{"compound": "Co1 Ge3 Sn1 Zr2", "space_group": "Cmcm", "method": "PBE", "largest local spin magnetic moment μ_spin [Bohr magnetons]": 0.000}
{"compound": "ReMoTe4", "space_group": "P-6m2", "method": "r2SCAN+rVV10", "electronic density of states near the Fermi level (within about 0.2 eV) [states/eV per atom]": 0.316, "spin polarization near the Fermi level [%]": 78.28, "largest local spin magnetic moment μ_spin [Bohr magnetons]": 1.011}
{"compound": "Ga2AlN3", "space_group": "P3m1", "system": "P3m1 order with 33% unlike pairs", "experimental value": "Ga2AlN3 (alloy, P63mc): band gap 4.09 eV (film, photoluminescence peak)", "method": "HSEsol", "calculated smallest valence-to-conduction band gap at the same k-point [eV]": 3.735}
{"compound": "Mo2 Se1 Te3", "space_group": "P3m1", "system": "+1% uniaxial deformation along [11-20]", "method": "HSE06@PBE", "calculated VBM–CBM gap [eV]": 0.8}